PET-OMAD-S (machine-learned potential) predicts that rhombohedral Al₃Ga₂P₂Sb₃ in R3m (under 6 GPa pressure) has a volume of 23 Å³/atom.
B3LYP predicts that hexagonal VNaI₃ in P6₃/mmc (remark: not the ground state; without LO-TO splitting) has a top optical phonon of 216 cm-1.
SevenNet-l3i5 (machine-learned potential) gives monoclinic NbTlO₄ in P2/c a bulk modulus of 125 GPa.
DFT-LDA predicts that triclinic CH₂N₄ in P1 (remark: doubtful: it includes the strain energy of another functional's geometry) has an energy of formation of -0.1 eV/atom. As measured, CH2N4 (P1) has a formation enthalpy of 237.1 kJ/mol (quoted from the NIST WebBook).
DFT (PBEsol) gives tetragonal Bi₂O₂Se in I4/mmm ([100]–[001] shear strain: +2.4%) a lowest optical phonon at the zone centre (negative if imaginary) of 53.02 cm⁻¹, a mean lattice thermal conductivity at 300 K of 2.684 W/(m K), a lattice thermal conductivity across the c axis at 300 K of 3.237 W/(m K), a lattice thermal conductivity along the c axis at 300 K of 1.578 W/(m K) and a mean lattice thermal conductivity at 300 K with a single isotope of each element of 2.703 W/(m K). When unstrained Bi2O2Se (I4/mmm) is measured, the thermal conductivity is 1 W/(m K) (polycrystal, 295 K, measured total). When unstrained Bi2O2Se (I4/mmm) is measured, the thermal conductivity is 1.74 W/(m K) (single crystal, in the basal plane, 300 K, frequency-domain thermoreflectance) and the thermal conductivity is 0.92 W/(m K) (single crystal, along c, 300 K, frequency-domain thermoreflectance).
DFT (PBEsol) predicts that hexagonal SnNi in P6₃/mmc has a volume of 17 Å³/atom. In the lab, SnNi (P63/mmc) shows a volume of 18.18 Å³/atom (diffraction).
r2SCAN meta-GGA predicts that triclinic Ga₂ZnSTe₂Se in P1 (-0.8% (100) biaxial strain) has a volume of 26 Å³/atom.
HSE06 hybrid DFT gives FeCo2Ga in Fm-3m (+2.4% biaxial strain in the (001) plane, other dimensions held) a lowest optical phonon at the zone centre (negative if imaginary) of 186.0 cm⁻¹.
HSE06 hybrid DFT predicts that tetragonal GaInCa₂N₂ in P4mm (under 6 GPa pressure) (remark: without LO-TO splitting) has a top optical phonon of 748 cm-1.
r2SCAN+SOC predicts that tetragonal VTa₂C₂Si in I4mm (remark: doubtful: it includes the strain energy of another functional's geometry) has an energy of formation of -0.3 eV/atom.
HSE06 hybrid DFT gives orthorhombic TiNa₂K₂Te₄ in C222 (-2% (100) biaxial strain) (remark: without LO-TO splitting) a top optical phonon of 294 cm-1.
DFT (PBEsol) predicts that orthorhombic ZnGeO₃ in Amm2 has a lowest optical phonon at the zone centre (negative if imaginary) of 42.13 cm⁻¹.
PBEsol+DMFT gives orthorhombic Sn₃Co₆Zr₂Hf in Immm a largest lasting moment of a d shell in the paramagnet of 0.602 μB, a largest instantaneous moment of a d shell of 1.463 μB and a mass enhancement of the quasiparticles of 2.170.
Hartree-Fock gives tetragonal Na₄K₄SOSe₂ in I4mm a highest zone-centre vibration of the computed cell of 325.0 cm⁻¹.
r2SCAN meta-GGA gives 3R-InCuO₂ ([0001]–[11̄00] shear strain: +2.4%) a lowest optical phonon at the zone centre (negative if imaginary) of 126.8 cm⁻¹.
r2SCAN meta-GGA predicts that triclinic Sc₂MgSeS₂Te in P1 has a theoretical band gap of 2.0 eV.
DFT (PBEsol) gives tetragonal BiMgBaF in P4/nmm (+2% (001) biaxial strain) an energy relative to the unstrained cell of 3.997 meV/atom and a mean in-plane stress, positive in tension of 1.201 GPa.
r2SCAN meta-GGA gives Sc5InYN7 in R3m a lowest optical phonon at the zone centre (negative if imaginary) of 76.84 cm⁻¹, a mean lattice thermal conductivity at 300 K of 12.02 W/(m K), a lattice thermal conductivity across the c axis at 300 K of 13.38 W/(m K), a lattice thermal conductivity along the c axis at 300 K of 9.280 W/(m K) and a mean lattice thermal conductivity at 300 K with a single isotope of each element of 12.02 W/(m K).
PET-OMat-S (machine-learned potential) predicts that monoclinic ZrNiCu₂O₄ in P2/m has a volume of 13 Å³/atom.
DFT (PBEsol) predicts that monoclinic SnLiCsBr₄Cl₂ in C2 has a bulk modulus of 12 GPa.
HSE06+D3(BJ) predicts that trigonal Pt₂TaSSe₅ in P3m1 (-0.8% (0001) biaxial strain) has a theoretical band gap of 0.0 eV.
r2SCAN meta-GGA predicts that HfRuSb in F-43m has a volume of 21 Å³/atom.
SOGGA11 predicts that SrCaO2 in I41/amd has a bulk modulus of 75 GPa.
PET-OMat-S (machine-learned potential) predicts that orthorhombic CuIrMoV in Pmmm (remark: without LO-TO splitting) has a top optical phonon of 243 cm-1.
HSE12s gives K2AgF5 in P4/mmm (remark: doubtful: it relaxed to a cell whose proportions differ from the given one's by over 8%) a volume of 19 Å³/atom.
vdW-DF3-opt1 gives cubic LiPF₆ in Fm3̄m a lowest optical phonon at the zone centre (negative if imaginary) of -67.04 cm⁻¹.
DFT (PBEsol) predicts that monoclinic VP₄ in C2/m has a volume of 15 Å³/atom.
DFT (PBEsol) gives trigonal Cu₂HfSc₂ in P3̄m1 an energy of formation of 0.0 eV/atom.
DFT (PBEsol) gives trigonal Hg₅CdS₄Te₂ in P3m1 (uniaxially strained by +1% along [112̄0]) an energy relative to the unstrained cell of 0.374 meV/atom and a uniaxial stress, positive in tension of 0.423 GPa.
PET-MAD-S 1.6 (machine-learned potential) gives tetragonal AuMoZr₂ in P4/mmm a shear modulus (Hill average) of 46.09 GPa, a Young's modulus (Hill average) of 122.5 GPa, an elastic constant C11 of 186.4 GPa, an elastic constant C12 of 105.5 GPa, an elastic constant C13 of 80.51 GPa and an elastic constant C33 of 174.8 GPa.
GFN1-xTB (tight binding) predicts that trigonal AlB₅N₆ in P3m1 has a volume of 7 Å³/atom.
HSE06 hybrid DFT gives WPd4 in R-3m (remark: without LO-TO splitting) a top optical phonon of 223 cm-1.